TiPtSi (F-43m) | r2SCAN | energy separation between the two highest valence bands 0.00 eV
rhombohedral Ag1 Cr1 Se2 (R$\bar{3}$m, No. 166) | r2SCAN | K$_0$ 63 GPa; vs measured: Ag1 Cr1 Se2 (R3m): bulk modulus 57.8 GPa (roughly, at room temperature, from ultrasonic speeds of sound)
tetragonal C1 Co1 Rh2 Sc1 (P4/mmm, No. 123) | r2SCAN | n(C 2p) per atom summed over filled states 3.3 | occupied C 2p band centre relative to E$_F$ -6.10 eV
triclinic Co3 Cu1 F12 Tl2 (P1, No. 1) | r2SCAN+U | separation of the two highest valence bands in the VBM spin channel 0.11 eV
triclinic C$_{16}$H$_{22}$N$_8$NiO$_{10}$ (P$\bar{1}$, No. 2) | r2SCAN+rVV10 | magnetization 0.045 T
triclinic Cl13 Mo6 Na1 (P$\bar{1}$, No. 2) | r2SCAN+U+rVV10 | elastic modulus c$_{24}$ -0.5 GPa | elastic modulus c$_{25}$ 0.1 GPa | elastic modulus c$_{26}$ -2.6 GPa | elastic modulus c$_{34}$ 11.0 GPa | elastic modulus c$_{35}$ -5.5 GPa | elastic modulus c$_{36}$ -2.3 GPa
CrVO4-type VPO$_4$ | HSE06 | size of the largest magnetic moment inside any vanadium atomic sphere 1.52 μB; vs measured: ordered moment 0.8 μB (for V, 2 K, neutron powder diffraction)
monoclinic Ag1 K1 S2 Se1 Zr1 (P2$_1$/m, No. 11) | r2SCAN | main component V$_{zz}$ of the EFG tensor at Zr 3.96 ×10²¹ V/m² | asymmetry parameter of the electric field gradient at Zr 0.97 | magnitude of the Zr quadrupole coupling constant 16.9 MHz | Zr NQR frequency ν$_{NQR}$ (highest line) 4.48 MHz | main component V$_{zz}$ of the EFG tensor at Se 16.2 ×10²¹ V/m² | asymmetry parameter of the electric field gradient at Se 0.22
tetragonal Fe4 Ge1 Ni2 Si1 (P$\bar{4}$m2, No. 115) | r2SCAN | volume-specific absorption cross-section σ$_{abs}$/V of a small sphere in H₂O (400–700 nm) 16 μm²/μm³ | volume-specific absorption cross-section σ$_{abs}$/V of a small sphere in H₂O (700–1350 nm) 7.0 μm²/μm³
cubic Cd4 Pd13 Pr6 (Im$\bar{3}$m, No. 229) | r2SCAN | interband contribution to ε$_2$ at 0.5 eV 35 | interband contribution to ε$_2$ at 0.75 eV 53 | interband contribution to ε$_2$ at 1 eV 32 | interband contribution to ε$_2$ at 1.25 eV 25 | interband contribution to ε$_2$ at 1.5 eV 25 | interband contribution to ε$_2$ at 2 eV 18
monoclinic Ga3 Ge2 La2 (C2/m, No. 12) | r2SCAN | mean net atomic charge of La from Bader analysis 1.45 e | mean net atomic charge of Ga from Bader analysis -0.33 e | mean net atomic charge of Ge from Bader analysis -0.95 e
hexagonal Mg3 Rh2 Sc3 (P$\bar{6}$2m, No. 189) | r2SCAN | real dielectric function ε$_1$(633 nm) -6.1 | imaginary dielectric function ε$_2$(633 nm) 15
hexagonal As2 Fe1 Hf6 (P$\bar{6}$2m, No. 189) | r2SCAN | volume per atom 18.8 A^3/atom
triclinic C$_2$H$_8$Ag$_2$ClN$_5$O$_3$S$_2$ (P$\bar{1}$, No. 2) | r2SCAN+rVV10 | average electron effective mass 16.00 m₀
monoclinic Er1 Na2 Pr1 Se4 (P2/m, No. 10) | r2SCAN+rVV10 | density-of-states mass of conduction electrons 0.93 m₀ | effective density of states in the conduction band at room temperature 2.3e+19 cm⁻³ | gap to the next-higher conduction band 0.06 eV | valence-band hole effective mass 0.93 m₀ | valence-band density-of-states effective mass 1.6 m₀ | effective density of states in the valence band at room temperature 5.1e+19 cm⁻³
tetragonal As1 S1 U1 (P4/nmm, No. 129) | HSE06 | theoretical band gap E$_g$ 0.00 eV; vs measured: band gap 0 eV (a metal, no gap)
BaSrCa2Ni (P4/mmm) | r2SCAN | interband contribution to ε$_2$ at 3 eV 4.6 | interband contribution to ε$_2$ at 5 eV 1.9
tetragonal Br5 K2 Pd1 (I4mm, No. 107) | r2SCAN+rVV10 shifted to the HSE06 gap | theoretical offset of the absorption onset above the band gap 0.35 eV | threshold energy for direct absorption of 10 per micrometer 1.40 eV | α$_{dir}$(589 nm) 17 per μm | η$_{max}$ of an ideal 0.5 μm thick solar cell (direct transitions only) 21.7 %
rhombohedral C3 Ta4 (R3m, No. 160) | r2SCAN | mean ε2 over 800–2500 nm (interband only, no Drude term) 46
GaSi64 (P-43m) | r2SCAN | g(E$_F$) 0.11 per eV per atom
beta-Cu$_5$O$_2$(SeO$_3$)$_2$Cl$_2$ | r2SCAN | separation of the two highest valence bands in the VBM spin channel 0.08 eV
orthorhombic Ba1 Cd1 Rb2 Sb2 (Pmc2$_1$, No. 26) | r2SCAN+rVV10 | density-of-states mass of conduction electrons 0.15 m₀ | effective density of states in the conduction band at room temperature 1.5e+18 cm⁻³ | gap to the next-higher conduction band 0.97 eV | valence-band hole effective mass 0.88 m₀ | valence-band density-of-states effective mass 1.4 m₀ | effective density of states in the valence band at room temperature 4.2e+19 cm⁻³
K2CoCr4O14·2H2O (P-1) | r2SCAN+U | elastic modulus c$_{11}$ 34.4 GPa | elastic modulus c$_{12}$ 27.8 GPa | elastic modulus c$_{13}$ 17.1 GPa | elastic modulus c$_{22}$ 50.8 GPa | elastic modulus c$_{23}$ 21.2 GPa | elastic modulus c$_{33}$ 38.9 GPa
orthorhombic In11 Ni6 Pr5 (Cmmm, No. 65) | r2SCAN | g(E$_F$) 0.36 per eV per atom